First-principles data

r²SCAN+D3(BJ) gives orthorhombic SiP2 (Pbam, #55) a hole conductivity effective mass (directional harmonic mean) of 0.680 m0.
GGA-PBEsol predicts that trigonal TiSiC2 (P3m1, #156) (at p = 3 GPa) (remark: doubtful) has a hole conductivity effective mass (directional harmonic mean) of 0.693 m0.
LDA gives orthorhombic BrF3 (Cmc21, #36) (+3% [001] uniaxial strain, lateral dimensions fixed) a hole conductivity effective mass (directional harmonic mean) of 2.070 m0.
GFN1-xTB (tight binding) gives a free-standing 2D crystal of ordered PtSe0.25S1.75 (biaxial strain ε∥ = +0.5%) a hole conductivity effective mass (directional harmonic mean) of 1.743 m0, an E_strained − E_unstrained of 0.473 meV per atom and an avg. in-plane σ2D (tension > 0) of 0.389 N/m.
GLLB-SC predicts that antifluorite Li2O (at p = 1.5 GPa) has a hole conductivity effective mass (directional harmonic mean) of 1.270 m0.
LDA gives monoclinic PbSnCs2Cl3Br3 (Pm, #6) (at p = 4.5 GPa) (remark: doubtful: it relaxed to a cell whose proportions differ from the given one's by over 8%) a hole conductivity effective mass (directional harmonic mean) of 0.261 m0.
WC predicts that cubic SnSrO3 (remark: doubtful) has a hole conductivity effective mass (directional harmonic mean) of 1.010 m0.
SCAN gives rhombohedral ordered Hf0.5Zr0.5O2 (R-3m, #166) (at p = 4.5 GPa) a hole conductivity effective mass (directional harmonic mean) of 0.704 m0.
GLLB-SC predicts that monoclinic ordered Sn0.2Si0.8 (Cm, #8) ((010)-plane biaxial strain: -0.5%) has a hole conductivity effective mass (directional harmonic mean) of 0.206 m0.
r²SCAN gives Ge2OF2 (C2/m) a hole conductivity effective mass (directional harmonic mean) of 0.877 m0.
GGA-PBEsol gives rhombohedral AlInO3 (R32, #155) (+2.25% uniaxial strain parallel to [0001]) (remark: doubtful) a hole conductivity effective mass (directional harmonic mean) of 1.679 m0.
GGA-PBE predicts that hexagonal Y2O2S (P-3m1) (+2% biaxial strain in the (11-20) plane, other dimensions held) has a hole conductivity effective mass (directional harmonic mean) of 0.978 m0, an E_strained − E_unstrained of 10.37 meV per atom and a mean biaxial stress (tension positive) of 4.941 GPa.
PBE+D3 predicts that In3GaSe4 (P3m1) (-0.5% uniaxial strain along [0001]) has a hole conductivity effective mass (directional harmonic mean) of 0.111 m0.
GGA-PBEsol gives orthorhombic WSnO5 (Pmc21, #26) (remark: doubtful) a hole conductivity effective mass (directional harmonic mean) of 3.617 m0.
LDA+U predicts that alpha-TiNBr (Pmmn, #59) ((001)-plane biaxial strain: -1.5%) has a hole conductivity effective mass (directional harmonic mean) of 0.421 m0.
r²SCAN gives tetragonal NbAlSr2O6 (P4/mmm, #123) ((100)-plane biaxial strain: -1%) (remark: doubtful) a hole conductivity effective mass (directional harmonic mean) of 1.385 m0.
GFN1-xTB (tight binding) gives TiS3 (P21/m) (+1.5% biaxial strain in the (001) plane, other dimensions held) (remark: doubtful) a hole conductivity effective mass (directional harmonic mean) of 1.213 m0, an E_strained − E_unstrained of 3.977 meV per atom and a mean biaxial stress (tension positive) of 2.505 GPa. As measured, unstrained TiS3 (P21/m) has a hole mass of 0.95 m_e (along b, nano-ARPES).
GGA-PBEsol gives Cs4SnTeS3 (Imm2) (Cm order with 33% unlike pairs) (remark: doubtful) a hole conductivity effective mass (directional harmonic mean) of 2.222 m0.
AM05 predicts that NiSnO3 (R-3) (remark: doubtful) has a hole conductivity effective mass (directional harmonic mean) of 6.364 m0.
GGA-PBE gives cotunnite (PbCl2) (Pnma) (+3.6% biaxial strain in the (010) plane, other dimensions held) a hole conductivity effective mass (directional harmonic mean) of 2.957 m0, an E_strained − E_unstrained of 7.213 meV per atom and a mean biaxial stress (tension positive) of 0.971 GPa.
GGA-PBEsol gives layered perovskite Ti3La2Na2O10 (at p = 2 GPa) (remark: doubtful) a hole conductivity effective mass (directional harmonic mean) of 1.573 m0.
GGA-PBE predicts that tetragonal Al2LuLaO6 (P4/mmm, #123) (at p = 1.5 GPa) (remark: doubtful) has a hole conductivity effective mass (directional harmonic mean) of 0.885 m0.
LDA predicts that orthorhombic ordered Ge0.125Si0.875 (Amm2, #38) (under biaxial strain of +1% in the (100) plane, other dimensions fixed) has a hole conductivity effective mass (directional harmonic mean) of 0.202 m0, an E_strained − E_unstrained of 2.893 meV per atom and a mean biaxial stress (tension positive) of 2.276 GPa.
LDA predicts that monoclinic YGaIn2N4 (Pm, #6) (at p = 6 GPa) has a hole conductivity effective mass (directional harmonic mean) of 1.776 m0.
MS2 gives tetragonal ordered Hf0.75Zr0.25O2 (P-42m, #111) (remark: doubtful) a hole conductivity effective mass (directional harmonic mean) of 1.215 m0.
r²SCAN predicts that perovskite KZnF3 (Pm-3m) (remark: doubtful) has a hole conductivity effective mass (directional harmonic mean) of 1.227 m0.
GGA-PBE gives monoclinic AlScO3 (C2/m, #12) ((001)-plane biaxial strain: -1.5%) a hole conductivity effective mass (directional harmonic mean) of 2.114 m0, an E_strained − E_unstrained of 5.021 meV per atom and a mean biaxial stress (tension positive) of -5.048 GPa.
WC gives HfWO5 (Pmc21) (on the lattice of TiWO5) a hole conductivity effective mass (directional harmonic mean) of 4.017 m0.
GGA-PBEsol gives MgGeSb2 (Pna21) (+1% biaxial strain in the (001) plane) a hole conductivity effective mass (directional harmonic mean) of 0.094 m0, an E_strained − E_unstrained of 1.541 meV per atom and a mean biaxial stress (tension positive) of 0.808 GPa.
AM05 gives tetragonal Al2YLaO6 (I-42m, #121) ((001)-plane biaxial strain: -1.5%) (remark: doubtful) a hole conductivity effective mass (directional harmonic mean) of 1.276 m0.
r²SCAN gives SrAl2B2S7 (R32) (remark: doubtful) a hole conductivity effective mass (directional harmonic mean) of 3.086 m0.
LDA predicts that monoclinic Ga2AlIn3S3Se3 (Cm, #8) has a hole conductivity effective mass (directional harmonic mean) of 0.244 m0.